Computed values

With PBE, we obtain for FeB-type YNi (#62) ((001) in-plane biaxial strain of +1.6%) an average DOS within approximately ±0.2 eV of the Fermi level of 0.747 states/eV per atom.
Calculations on WC-type molybdenum mononitride with PBE+D3(BJ) yield an average DOS within approximately ±0.2 eV of the Fermi level of 0.545 states/eV per atom, an average band velocity magnitude at EF of 6.258 10⁵ m/s and a total energy with respect to the NiAs structure type of 92.32 meV atom⁻¹.
With SCAN, we obtain for Li2PdGa (#216) an average DOS within approximately ±0.2 eV of the Fermi level of 0.339 states/eV per atom and an average band velocity magnitude at EF of 9.088 10⁵ m/s.
Calculations on cubic zirconium monocarbide with PBEsol yield an average DOS within approximately ±0.2 eV of the Fermi level of 0.153 states/eV per atom, an average band velocity magnitude at EF of 5.573 10⁵ m/s, a G_Hill of 169.8 GPa, a Hill-averaged Young's modulus of 411.0 GPa, an elastic stiffness coefficient c11 of 498.2 GPa and an elastic stiffness coefficient c12 of 105.9 GPa. When it is measured, the shear modulus is 165 GPa (NaCl type), the Young's modulus is 400 GPa (ceramic, typical value), the C11 is 470 GPa (roughly, at room temperature, from phonon dispersion curves) and the C12 is 98.7 GPa (single crystal, 298 K, carbon-deficient, ZrC0.89 to ZrC0.94).
Calculations on HfZrTi2N4 (#160) with AM05 yield an average DOS within approximately ±0.2 eV of the Fermi level of 0.349 states/eV per atom.
With PBEsol, we obtain for Mn2FePtZn4 (#47) (+2% uniaxial deformation along [100]) an average DOS within approximately ±0.2 eV of the Fermi level of 0.616 states/eV per atom, a degree of spin polarisation around EF of -53.46 %, a max. atomic spin moment ms of 3.224 μB, a ΔE vs. the undeformed cell of 1.598 meV atom⁻¹ and a uniaxial normal stress (compression negative) of 1.935 GPa.
Calculations on CoPtNi (#156) (uniaxially strained by +1.5% along [11-20], zero transverse strain) with PBEsol yield an average DOS within approximately ±0.2 eV of the Fermi level of 1.190 states/eV per atom, an average band velocity magnitude at EF of 3.223 10⁵ m/s, a degree of spin polarisation around EF of -70.38 %, a max. atomic spin moment ms of 1.814 μB, a ΔE vs. the undeformed cell of 3.615 meV atom⁻¹ and a uniaxial normal stress (compression negative) of 6.143 GPa.
Calculations on NaFeNb2O6 (P4/mmm) (at 2.5 GPa) with PBE yield an average DOS within approximately ±0.2 eV of the Fermi level of 0.586 states/eV per atom, a degree of spin polarisation around EF of -73.56 % and a max. atomic spin moment ms of 3.247 μB.
Calculations on germanium monosulfide (#194) with rev-vdW-DF2 yield an average DOS within approximately ±0.2 eV of the Fermi level of 0.127 states/eV per atom and an energy relative to the Pnma phase of 134.8 meV atom⁻¹.
Calculations on gray tin (tin) with PBE (remark: doubtful) yield an average DOS within approximately ±0.2 eV of the Fermi level of 0.057 states/eV per atom.
Calculations on WVC2 (#25) (strained +3.6% in shear between [001] and [100]) with optB86b-vdW yield an average DOS within approximately ±0.2 eV of the Fermi level of 0.750 states/eV per atom, an average band velocity magnitude at EF of 2.916 10⁵ m/s, a ΔE vs. the undeformed cell of 7.115 meV atom⁻¹ and a shear component of the stress tensor of 6.433 GPa.
Calculations on rhombohedral antimony ((0001) in-plane biaxial strain of +1.2%) with r²SCAN (remark: doubtful: the k-mesh, or the interpolation on it, may be too coarse) yield an average DOS within approximately ±0.2 eV of the Fermi level of 0.051 states/eV per atom.